At the HSE06@PBE level, the (11-20) surface of HgZnS2 (P3m1) (7.9 Å film) shows a calculated band gap of 2.51 eV.
At the DFT-PBEsol level, ordered Al₀.₂₅Ga₀.₇₅As₀.₅P₀.₅ (Cmm2, orthorhombic) shows a calculated band gap of 1.15 eV.
At the DFT-PBE level, a (010)-oriented YScInN₃ surface (Imm2, orthorhombic) (4.7 Å thick) shows a calculated band gap of 1.35 eV.
At the PBE+rVV10L level, a free-standing 2D crystal of BiSbS₃ (C2/m, monoclinic) (number of layers: 2) shows a calculated band gap of 0.79 eV.
At the DFT-PBEsol level, a (100)-oriented ordered Ga₀.₈Al₀.₂As₀.₈Sb₀.₂ surface (Imm2, orthorhombic) (8.3 Å thick) shows a calculated band gap of 0.85 eV.
In experiments on ZnTe (P63mc), the band gap is 2.3 eV (nanostructure, micro-photoluminescence of single nanowires at room temperature). According to PBE0@PBE, the (10-10) surface of wurtzite ZnTe (P63mc) (14.8 Å film) has a calculated band gap of 3.18 eV.
As measured, Y3GaO6 (Cmc21) has a band gap of 5.49 eV (powder, UV-visible absorption). At the PBE0@PBE level, Y₃GaO₆ (R3, rhombohedral) shows a calculated band gap of 6.49 eV.
At the PBE+D3(BJ) level, a sheet of Sb2STe2 (R3m) (2 layers) shows a calculated band gap of 0.32 eV.
At the DFT (LDA) level, a free-standing 2D crystal of BiSbTe₃ (P2₁/m, monoclinic) (number of layers: 2) shows a calculated band gap of 0.52 eV.
According to DFT-PBEsol, ordered Mg₀.₅Zn₀.₅S₀.₅Se₀.₅ (P3m1, trigonal) has a calculated band gap of 1.92 eV.
At the HSE06@PBE level, a (11-20) film of BaSrO2 (about 8 Å thick ({110} on the underlying cubic axes), with Mg for the outermost Ba) shows a calculated band gap of 3.04 eV.
As measured, Ag3PS4 (Pmn21) has a band gap of 2.43 eV (powder, diffuse reflectance). According to LAK, Ag₃PS₄ (Pmn2₁, orthorhombic) has a calculated band gap of 1.94 eV.
Experimentally, bulk TlI (Cmcm) has a band gap of 2.8 eV. At the HSE06@PBE level, a free-standing 2D crystal of TlI (Cmcm, orthorhombic) (number of layers: 2) shows a calculated band gap of 2.88 eV.
According to DFT-PBE, a (11-20)-oriented ordered Cd₀.₅Zn₀.₅Se₀.₂₅Te₀.₇₅ surface (R3m, rhombohedral) (11.1 Å thick) has a calculated band gap of 1.27 eV.
According to DFT-HSE06, a (10-10) thin film of CaLi₂ (thickness: approx. 11 Å) has a calculated band gap of 0.00 eV.
In the lab, Hf0.5Ti0.5O2 (orthorhombic, Pbcn) shows an optical gap of 3.42 eV (nanostructure, nanocrystalline sputtered film, allowed indirect transition, optical transmission). According to DFT-PBEsol, a (110)-oriented ordered Hf₀.₅Ti₀.₅O₂ surface (I4₁md, tetragonal) (9.4 Å thick) has a calculated band gap of 2.95 eV.
At the SCAN level, TaNbVN₃ (P-6, hexagonal) shows a calculated band gap of 0.00 eV.
At the PBE+D3(BJ) level, ZnSiN2 (R3m) shows a calculated band gap of 0.72 eV.
At the HSE06@PBE level, ordered Ta₁.₅Nb₀.₅O₅ (Pm, monoclinic) shows a calculated band gap of 4.64 eV.
At the WC level, a (100)-oriented SnPb₃Se₂Te₂ surface (C2/m, monoclinic) (21.6 Å thick) shows a calculated band gap of 0.21 eV.
At the HSE06@PBE level, a (010)-oriented ordered Cd₀.₂₅Hg₀.₂₅Zn₀.₅S surface (Cm, monoclinic) (3.9 Å thick) shows a calculated band gap of 3.45 eV.
In the lab, bulk Si (cubic, Fd-3m) shows a band gap of 1.12 eV (298 K). At the AM05 level, a (111)-oriented Si surface (18.9 Å thick hydrogen-passivated film) shows a calculated band gap of 0.78 eV.
According to DFT (LDA), a sheet of Ge2Sb2Se5 (P-3m1) (1 layer) has a calculated band gap of 0.51 eV.
At the AM05 level, ordered Al₀.₅In₀.₅P₀.₅As₀.₅ (I2₁2₁2₁, orthorhombic) shows a calculated band gap of 1.01 eV.